We ran r²SCAN on the (100) surface of Cd3Zn2Te5 (I-4m2) (4.5 Å film) and found that its theoretical E_g is 2.4 eV. Experimentally, Zn0.40Cd0.60Te (alloy, F-43m) has a band gap of 1.84 eV (film, 4.5 K, exciton photoluminescence plus binding energy).
We ran r²SCAN on Sc5GeSe5 (P-1) and found that its a is 5.454 angstrom, its lattice parameter b is 6.687 angstrom and its lattice parameter c is 7.695 angstrom.
We ran GGA-PBEsol on CdGePAs (Cc) (remark: without LO-TO splitting) and found that its highest phonon wavenumber at q = 0 (without LO–TO splitting) is 364 cm^-1.
When PdTl2F6 (P-3m1) is calculated with HSE, the a is 6.004 angstrom, the lattice parameter c is 4.988 angstrom, the ρ is 6.709 g/cm3, the average distance from each atom to its closest neighbor is 2.157 angstrom and the shortest interatomic distance is 1.907 angstrom.
When CoRhNi6Cu6 (Pm) is calculated with PET-OMat-S (machine-learned potential), the heat of formation is 0.0 eV atom⁻¹.
We ran SevenNet-0 (machine-learned potential) on the Fe3Ni8(001) surface (C2/m) (8.6 Å film) and found that its surface energy is 2.4 J/m².
When Sc3PdGaSn (I4/mmm) is calculated with OFR2, the heat of formation is -0.7 eV atom⁻¹.
When NbVP8 (C2) is calculated with mBEEF, the N(E) within ~0.4 eV of E_F is 0.436 states/eV per atom.